First-principles data

* Cs₂₀P₆TeCl₁₄ in No. 147: HSE06 hybrid DFT computed least direct gap 1.40 eV
* SrZnO in P4/nmm: r2SCAN meta-GGA volume 16.4 Å³/atom
* K8Ag2WS8 in C2, (10-1) surface: r2SCAN meta-GGA (remark: perhaps lowered by a distortion) surface energy 0.32 J/m2
* NiIn₂Te₄ in No. 166: r²SCAN+rVV10 lead of the lowest order, collinear or not, over parallel spins 99 meV per magnetic atom
* LiAt in No. 216: r²SCAN+rVV10 density 5.10 g/cm³, energy above competing phases 11 meV/atom
* InWO in P-1: r2SCAN meta-GGA energy of formation -0.98 eV/atom
* MgAl₂ZrN₄ in No. 7: AFQMC on cohesion (against r²SCAN) correction by AFQMC to the cohesive energy 0.04 eV per atom
* GdV in P-1: r2SCAN meta-GGA density 7.27 g/cm³, energy above competing phases 72 meV/atom, cohesive energy 4.27 eV/atom, states at Fermi level 0.90 per eV per atom
* V₂MnCo₃ (101̄3) surface in No. 164: r²SCAN+rVV10 surface energy 3.00 J/m2
* Mg7Si2Sb2 in Cmm2: r2SCAN meta-GGA energy of formation -0.30 eV/atom
* Cu₂Co₃O₄ in No. 3: r²SCAN+U density 5.66 g/cm³, energy above competing phases 104 meV/atom
* Li₂Ni₅MnO₈ in No. 91: r²SCANh computed band gap 2.01 eV
* Sr₂Fe₃RuSi₄ in No. 129: r2SCAN meta-GGA bulk modulus 63 GPa
* BaCoO₂ in No. 152: r²SCAN+U density 5.63 g/cm³, energy above competing phases -2 meV/atom
* ZrVSbO7 in P42/mmc: r²SCAN+rVV10 net moment 0.00 μB/atom
* rutile GeO₂ in No. 136: HSE06 hybrid DFT computed band gap 3.74 eV; vs lab value: band gap = 4.68 eV (rutile, 10 K, optical absorption)
* Co₃MnSe₄ in No. 10: r²SCAN+rVV10 volume 16.4 Å³/atom
* NiPd₄Au₆ in No. 12: OFR2 volume 15.6 Å³/atom
* CaSeO4 in Imma: r2SCAN meta-GGA energy of formation -1.78 eV/atom; vs lab value: CaSeO4 (phase not stated): formation enthalpy = -265.25 kcal/mol, or -1.9171 eV/atom (298 K)
* SrFe₂Si₂ in No. 139, double counting: fixed, bands: r2scan, kelvin: 600: r²SCAN+DMFT at 600 K with a fixed double counting, paramagnetic paramagnet's gap by DMFT 0.0 eV, mass enhancement by DMFT 1.39, electronic heat capacity coefficient γ by DMFT, per formula unit 10.2 mJ/(mol K²), paramagnet's largest lasting local moment along one axis by DMFT 0.29 μB, largest instantaneous local moment along one axis by DMFT 1.66 μB
* InNbWN4 in P-1: r2SCAN meta-GGA density 7.97 g/cm³, energy above competing phases 100 meV/atom, cohesive energy 5.67 eV/atom, states at Fermi level 0.05 per eV per atom
* HfMo₂O₅ in No. 2: r²SCAN+rVV10 computed band gap 0.27 eV
* α-NbO2 in I41/a, no spin: r2SCAN meta-GGA density 5.88 g/cm³, cohesive energy 6.83 eV/atom; vs lab value: NbO2 (I41/a): density = 5.9 g/cm³ (single crystal, 293 K); NbO2 (tetragonal, I41/a): cohesive energy = 6.9272 eV per atom (0 K)
* ZnNiFeGaO5 in P-1: r²SCAN+U bulk modulus 176 GPa